Computed values

At the HSE06 level, ZnAlON [Pmc2₁, orthorhombic] shows a lattice contribution to the a-axis thermal conductivity at 300 K (HSE06 + BTE) of 30.04 W/mK, a phononic thermal conductivity κ_ph parallel to the crystallographic b axis at 300 K from the BTE at the HSE06 level of 23.12 W/mK, a BTE-predicted c-direction phonon thermal conductivity κ_ph at 300 K in HSE06 of 26.74 W/mK, a Λ at κ_cum/κ_L = 0.5 (HSE06 phonon BTE, 300 K) of 179.5 nm, an average lattice thermal conductivity without isotope scattering at 300 K from the Boltzmann transport equation using HSE06 of 27.61 W/mK and a relative contribution of four-phonon processes to the scattering of heat-carrying modes at 300 K, from the Boltzmann transport equation with HSE06 of 7.5 %.
According to HSE06, orthorhombic MgSiN₂ has a calculated band gap of 5.56 eV. Experimentally, MgSiN2 (Pna21) has a band gap of 5.6 eV (X-ray emission and absorption).
At the r²SCAN level, MgSi₂O₅ [Pbam, orthorhombic] shows a volume per atom of 8.7 Å³ per atom.
According to r²SCAN, Y2Pt3Cu [P63/mmc] has a total magnetic moment per atom of 0.00 Bohr magnetons per atom.
According to HSE06+D3, DySbTe3 [R3m] (remark: 4f moments left out) has a total magnetic moment per atom of 0.00 Bohr magnetons per atom.
At the rev-vdW-DF2 level, BaSrZn [P4/nmm, tetragonal] shows a ΔH_f of -0.17 eV/atom.
At the r²SCAN level, YNiBC [P4/nmm, tetragonal] shows a ΔH_f of -0.60 eV/atom.
According to derived from AMSET without the carriers' screening of phonons (r²SCAN's bands fitted to HSE06's, with spin-orbit coupling), and from the phonons' Boltzmann equation (r²SCAN), chalcopyrite MgGeP₂ has a maximum p-type thermoelectric figure of merit at 300 K (calculated κ_L) of 0.0127.
At the r²SCAN, from the optical spectrum level, Sc₂Ti₂N₃ [C2/m, monoclinic] shows a plasma frequency of the conduction electrons of 2.65 eV.
According to HSE06, Zn2Ti3O8 [P4332] (remark: with a line 84% as strong at 309 cm⁻¹) has a wavenumber of the most intense infrared band calculated with HSE06 of 529 cm-1.
According to r²SCAN+rVV10, orthorhombic Cu₃AsS₄ has a volume per atom of 17.9 Å³ per atom. When it is measured, the volume is 18.37 Å³/atom (diffraction).
At the r²SCAN+U level, CrNbO4 [C2/m] shows a thermal-conductivity-weighted median phonon mean free path Λ_50 at 300 K (Boltzmann transport, r2SCAN with Hubbard U) of 61.4 nm and a four-phonon scattering fraction for heat-carrying modes at 300 K from the Boltzmann transport equation with r2SCAN+U of 9.2 %.
According to r²SCAN, Sr₂Pd₃As₃ [Immm, orthorhombic] has a volume per atom of 21.1 Å³ per atom.
At the G0W0 from r²SCAN level, Zr3Te [I-4] shows a quasiparticle band narrowing at the Fermi energy (G₀W₀ on top of r²SCAN) of 3 %, a G0W0 occupied bandwidth (r2SCAN starting point) of 3.00 eV and a quasiparticle renormalization factor Z at E_F from G₀W₀ on top of r²SCAN of 0.698.
According to r²SCAN, NaNb₃O₈ [P2₁/c, monoclinic] has a high-frequency dielectric constant ε_∞ (r2SCAN) of 4.93.
At the r²SCAN+rVV10 level, CuZn2AlTe4 [I-42m] shows a volume per atom of 27.6 Å³ per atom.